Calculated properties

[DFT (PBEsol)] ZnSb₂O₆ (space group C2/m), at 15 GPa: calculated min. direct gap = 1.160 eV; vs experimental value: ZnSb2O6 (tri-rutile, P42/mnm) at ambient pressure: band gap = 3.38 eV (single crystal, optical absorption)
[DFT-LDA] CdI2-type SiS₂, at 2 GPa: calculated min. direct gap = 1.873 eV
[HSE06 hybrid DFT] TiSnPtSe6 (space group Cm), on the lattice of TiSnPtS6: calculated min. direct gap = 1.045 eV
[DFT (PBEsol)] BeZnTe₂ (space group P4̄m2), -1.5% biaxial strain in the (001) plane: calculated min. direct gap = 1.991 eV
[HSE12s] ordered Hf₀.₅Ti₀.₅GeO₄ (space group Imm2): calculated min. direct gap = 3.853 eV
[HSE12s] palmierite-type Ba₃P₂O₈: calculated min. direct gap = 7.359 eV
[HSE06 hybrid DFT] Rb₂KAg₃Sb₂ (space group R3̄m), +1% biaxial strain in the (10-10) plane: calculated min. direct gap = 1.922 eV
[HSE06+D3(BJ)] Ba₂BiSb₃Se₈ (space group Cm): calculated min. direct gap = 1.041 eV
[evGW0@r²SCAN] wurtzite ZnSe (space group P6₃mc): calculated min. direct gap = 2.744 eV; vs experimental value: band gap = 2.8 eV (wurtzite, 0 K, direct)
[GW (G0W0 from r²SCAN)] BaK2GeSSe3 (space group P1): calculated min. direct gap = 3.811 eV
[HISS+SOC] C₇H₈O₂Te (space group P1̄): calculated min. direct gap = 3.146 eV
[r2SCAN meta-GGA] Au₅InS₄ (space group P1̄) (remark: doubtful: the gap is so narrow that the bands may be crossed or inverted): calculated min. direct gap = 0.354 eV
[HSE06 hybrid DFT] Cd4HgS2Te3 (space group Cm): calculated min. direct gap = 1.029 eV
[HSE06 hybrid DFT] AuCd₂GaS₄ (space group I4̄2m), on the lattice of AgCd2GaS4: calculated min. direct gap = 1.411 eV, hole effective mass mh* harmonically averaged over directions = 0.539 mₑ
[HSE12s] Sn₂GeSeTe₂ (space group P3m1): calculated min. direct gap = 0.589 eV
[BLYP] SnGe2STe2 (space group Imm2) (remark: doubtful: the gap is so narrow that the bands may be crossed or inverted): calculated min. direct gap = 0.055 eV
[HSE06+D3(BJ)] C13H10P4O5 (space group C2): calculated min. direct gap = 3.064 eV
[B1WC] Ag₂SiS₃ (space group Cc): calculated min. direct gap = 2.444 eV
[DD-r²SCANH] Cs₂H₂Te (space group C2/c), +2% biaxial strain in the (010) plane: calculated min. direct gap = 4.845 eV
[HSE06 hybrid DFT] AuAgCl₆ (space group P312), +2.25% biaxial strain in the (0001) plane, other dimensions held: calculated min. direct gap = 1.466 eV, strain energy = 2.585 meV atom⁻¹, average of the two in-plane principal stresses (tension taken as positive) = 0.851 GPa
[DD-PBE0] InSbF₆ (space group C2/m): calculated min. direct gap = 6.416 eV
[rev-vdW-DF2] Hf2SSe3 (space group P3m1), -2% biaxial strain in the (0001) plane (remark: doubtful: the gap is so narrow that the bands may be crossed or inverted): calculated min. direct gap = 1.143 eV; vs experimental value: unstrained Hf2SSe3 (alloy, P-3m1): band gap = 1.35 eV (300 K, optical absorption edge)
[MGGAC] C3Cl3N3 (space group C2/c): calculated min. direct gap = 4.556 eV
[DFT-LDA] Cl (space group C2/m): calculated min. direct gap = 1.776 eV
[HSE06@PBE] perovskite MgGeO₃: calculated min. direct gap = 4.959 eV; vs experimental value: MgGeO3 (Pbca): optical gap = 5.68 eV (polycrystal, 295 K, diffuse reflectance)
[M06-SX] Bi2Ge3O9 (space group P63/m), +0.5% biaxial strain in the (0001) plane: calculated min. direct gap = 4.901 eV
[HSE06 hybrid DFT] BP (space group P6₃/mmc), -0.75% biaxial strain in the (0001) plane: calculated min. direct gap = 1.284 eV, hole effective mass mh* harmonically averaged over directions = 0.348 mₑ; vs experimental value: BP (F-43m): smallest direct gap = 4.25 eV (film, photo- and electroreflectance)
[r²SCAN+D4] Bi₂SbGaS₆ (space group R3m), at 6 GPa: calculated min. direct gap = 0.586 eV
[GW (G0W0 from r²SCAN)] CuCd₂GaS₄ (space group Pmn2₁), on the lattice of CuCd2GaSe4: calculated min. direct gap = 0.947 eV, median optical excitation energy = 5.518 eV
[evGW@r²SCAN] CdZnSeTe (space group R3m): calculated min. direct gap = 1.056 eV
[HSE06 hybrid DFT] CdLaCuAsP (space group Cm): calculated min. direct gap = 1.478 eV
[rev-vdW-DF2] PS₂ (space group C2/m): calculated min. direct gap = 0.857 eV